B1 C1 Ti2 (space group Cmcm)
functional: r2SCAN
heat of formation: -0.9 eV atom⁻¹

La3HfO (space group Pm-3m)
functional: r2SCAN+rVV10
heat of formation: -1.1 eV atom⁻¹

Ge1 Si1 Te3 (space group P3̄1m)
functional: vdW-DF-cx
heat of formation: -0.1 eV atom⁻¹

Al3 B6 Fe20 (space group Fm3̄m)
functional: r2SCAN
heat of formation: -0.2 eV atom⁻¹

Al1 Cu1 S1 Se1 (space group I2₁2₁2₁)
functional: r2SCAN+rVV10
heat of formation: -0.8 eV atom⁻¹

In5 K1 S8 (space group C2/m)
functional: r2SCAN+rVV10
heat of formation: -0.9 eV atom⁻¹

Au1 Ca1 Ga1 (space group Pnma)
functional: r2SCAN
heat of formation: -0.8 eV atom⁻¹

Ag2 Se4 W1 (space group I4̄2m)
functional: r2SCAN+rVV10
heat of formation: -0.2 eV atom⁻¹

B20 NiSi (space group P213)
functional: r2SCAN
heat of formation: -0.4 eV atom⁻¹
observed: NiSi (Pnma): formation enthalpy -86.3 kJ/mol

double perovskite Ba₂YReO₆
functional: r2SCAN
heat of formation: -2.9 eV atom⁻¹

Au4 La8 Pd1 (space group R3̄m)
functional: PBEsol
heat of formation: -0.4 eV atom⁻¹

Sb1 Ti3 (space group I4/mcm)
functional: r2SCAN
heat of formation: -0.4 eV atom⁻¹

MgHg2Se3 (space group Imm2)
functional: r2SCAN
heat of formation: -0.6 eV atom⁻¹

As4 Sr3 (space group Fdd2)
functional: HSE06
heat of formation: -1.1 eV atom⁻¹

Cu2 Ga2 S1 Te3 (space group C2)
functional: r2SCAN+rVV10
heat of formation: -0.4 eV atom⁻¹

orthorhombic BaPbO₃
functional: HSEsol
heat of formation: -1.8 eV atom⁻¹

Ru2 Si2 Y1 (space group I4/mmm)
functional: r2SCAN
heat of formation: -1.0 eV atom⁻¹

Mn1 Ni1 O6 Tb2 (space group P2₁/c)
functional: r2SCAN+U
heat of formation: -2.9 eV atom⁻¹

Ag1 Ga1 Hg2 S4 (space group Pmn2₁)
functional: r2SCAN+rVV10
heat of formation: -0.4 eV atom⁻¹

Mg3 Nb2 O8 (space group Cmce)
functional: r2SCAN
heat of formation: -3.0 eV atom⁻¹

Y2N (space group R-3m)
functional: vdW-DF-cx
heat of formation: -1.2 eV atom⁻¹

Ni3TeSe (space group P21/m)
functional: r2SCAN+rVV10
heat of formation: -0.2 eV atom⁻¹

Hg2 Te2 Tm5 (space group Cmce)
functional: r2SCAN+rVV10
heat of formation: -1.0 eV atom⁻¹

Tl2HgSe2 (space group Pbam)
functional: rev-vdW-DF2
heat of formation: -0.3 eV atom⁻¹